Formula & Space group & System & Functional & Remark & Mean atomic volume [Å3/atom] & observed \\
\hline
InAlP2 & P-4m2 & -1% uniaxial strain along [001] & GFN1-xTB (tight binding) & - & 23.7 & - \\
cubic Zr$_{3}$NbC$_{4}$ & Pm-3m, No. 221 & - & GGA-PBEsol & - & 12.3 & - \\
monoclinic CdHgCl$_{2}$Br$_{2}$ & P2$_{1}$/m, No. 11 & -1.6% uniaxial strain along [010] & PBE+D3(BJ) & - & 27.6 & - \\
tetragonal Al$_{3}$NP$_{2}$ & I-4m2, No. 119 & - & SevenNet-l3i5 (machine-learned potential) & - & 16.3 & - \\
CoPd & P4/mmm & spins ferromagnetic & GGA-PBE & - & 13.3 & - \\
tetragonal Ni$_{3}$IrGe$_{2}$Si$_{2}$ & I4mm, No. 107 & - & CHGNet 0.3.0 (machine-learned potential) & - & 13.1 & - \\
tetragonal Sb$_{2}$RuCoO$_{6}$ & P4mm, No. 99 & - & rev-vdW-DF2 & - & 12.9 & - \\
trigonal LaSc$_{2}$N$_{3}$ & P-3m1, No. 164 & - & PET-OMat-S (machine-learned potential) & - & 13.7 & - \\
tetragonal In$_{4}$P$_{3}$As & P-4m2, No. 115 & - & AM05 & - & 26.6 & - \\
orthorhombic AlB$_{3}$N$_{4}$ & Imm2, No. 44 & at 3 GPa & rVV10 & - & 9.6 & - \\
orthorhombic SnWO$_{5}$ & Pmn2$_{1}$, No. 31 & - & MACE-MPA-0 (machine-learned potential) & - & 14.5 & - \\
hexagonal Ga$_{3}$PAs$_{2}$ & P6$_{3}$mc, No. 186 & - & GFN1-xTB (tight binding) & - & 23.5 & - \\
B2 CuZn & - & - & GGA-PBEsol & - & 12.4 & volume 12.77 Å³/atom (diffraction) \\
cubic TiPt$_{4}$Al & F-43m, No. 216 & - & GGA-PBEsol & - & 16.3 & - \\
monoclinic Zn$_{2}$SnGeO$_{6}$ & C2/m, No. 12 & -1% uniaxial strain along [001] & r²SCAN & - & 11.3 & - \\
RuIrNiAl & R3m & - & optB88-vdW & - & 13.7 & - \\
W3MoO12 & P4 & - & PET-MAD-S 1.6 (machine-learned potential) & - & 13.6 & - \\
rhombohedral Ga$_{2}$PBi & R3m, No. 160 & -3% uniaxial strain along [0001] & LDA & - & 24.5 & - \\
trigonal Sn$_{3}$C$_{2}$Ge & P3m1, No. 156 & - & PET-OMat-S (machine-learned potential) & - & 20.3 & - \\
tetragonal Hg$_{4}$ZnTe$_{5}$ & I-4m2, No. 119 & +0.75% biaxial strain in the (110) plane & PET-OMAD-S (machine-learned potential) & - & 33.4 & - \\
monoclinic NbSiC$_{2}$ & Pm, No. 6 & +3.6% biaxial strain in the (001) plane & r²SCAN & - & 12.5 & - \\
rhombohedral Nb$_{5}$C$_{2}$N$_{3}$ & R-3m, No. 166 & +2% biaxial strain in the (10-10) plane & PET-OMAD-S (machine-learned potential) & - & 11.0 & - \\
tetragonal IrAl$_{2}$ & P4/mmm, No. 123 & - & PET-MAD-S 1.6 (machine-learned potential) & - & 16.8 & - \\
orthorhombic Zr$_{2}$NbSiO$_{8}$ & Cmmm, No. 65 & - & MACE-MPA-0 (machine-learned potential) & - & 11.6 & - \\
rhombohedral Si$_{3}$C & R3m, No. 160 & - & Tersoff (force field) & - & 14.4 & - \\
trigonal Ga$_{2}$SeS & P3m1, No. 156 & -1% uniaxial strain along [11-20] & PBE+D3(BJ) & - & 23.0 & - \\
Cr2O3 & R-3c & at 10 GPa & rigid-ion Morse (force field) & - & 9.4 & Cr2O3 (R-3c) at ambient pressure: volume 9.64 Å³/atom (diffraction) \\
trigonal SiGe$_{11}$ & P3m1, No. 156 & - & GGA-PBEsol & - & 22.8 & - \\
tetragonal HfZrTiGeO$_{8}$ & I-4, No. 82 & +2% biaxial strain in the (001) plane & GGA-PBE & - & 11.0 & - \\
rhombohedral LiScS$_{2}$ & R-3m, No. 166 & - & PET-OMat-S (machine-learned potential) & - & 18.0 & - \\
rhombohedral Zn$_{2}$SeTe & R3m, No. 160 & - & LDA & - & 25.0 & - \\
rhombohedral In$_{2}$CdMnCl$_{6}$ & R3, No. 146 & - & MACE-MPA-0 (machine-learned potential) & doubtful: it relaxed to a cell whose proportions differ from the given one's by over 8% & 32.4 & - \\